First-principles data

Q: What does r²SCAN give for calcium nitride [C2/m, #12]?
A: The volume per atom is 17.3 Å3/atom.

Q: What does HSE06 give for Al8C2S7O [Cm]?
A: The volume per atom is 18.6 Å3/atom.

Q: What does r²SCAN give for Hf3MoC4 [I4/mmm, #139]?
A: The volume per atom is 11.9 Å3/atom.

Task: estimate the r²SCAN result for Ba4Pd4Li3AuZn4 [R3m, #160].
Answer: volume per atom 24.5 Å3/atom

Task: estimate the PBEsol result for In2BAl2N5 [I-4m2, #119].
Answer: volume per atom 11.2 Å3/atom

Task: estimate the MACE-MPA-0 (machine-learned potential) result for La3NbO7 [Cmcm, #63] (+2.4% uniaxial strain along [010]).
Answer: volume per atom 15.4 Å3/atom
Measurements on unstrained La3NbO7 (Cmcm) find a volume of 15.01 Å³/atom (diffraction).

Task: estimate the TM result for alpha-tungsten (-0.5% uniaxial strain along [110]).
Answer: volume per atom 15.8 Å3/atom
As measured, unstrained W (Im-3m) has a volume of 15.85 Å³/atom (diffraction).

Task: estimate the MACE-MPA-0 (machine-learned potential) result for Ta3SiC [Cmcm, #63].
Answer: volume per atom 14.2 Å3/atom